When AgNCO (R-3) at ambient pressure is measured, the volume is 16.27 Å³/atom (diffraction). Within PBEsol, rhombohedral AgNCO (R-3) (at 4 GPa) is found to have an atomic volume of 14.6 Å3/atom.
Within PBEsol, tetragonal Hg<sub>4</sub>MgSTe<sub>4</sub> (I-4m2) (-1.5% biaxial strain in the (001) plane) is found to have an atomic volume of 32.0 Å3/atom.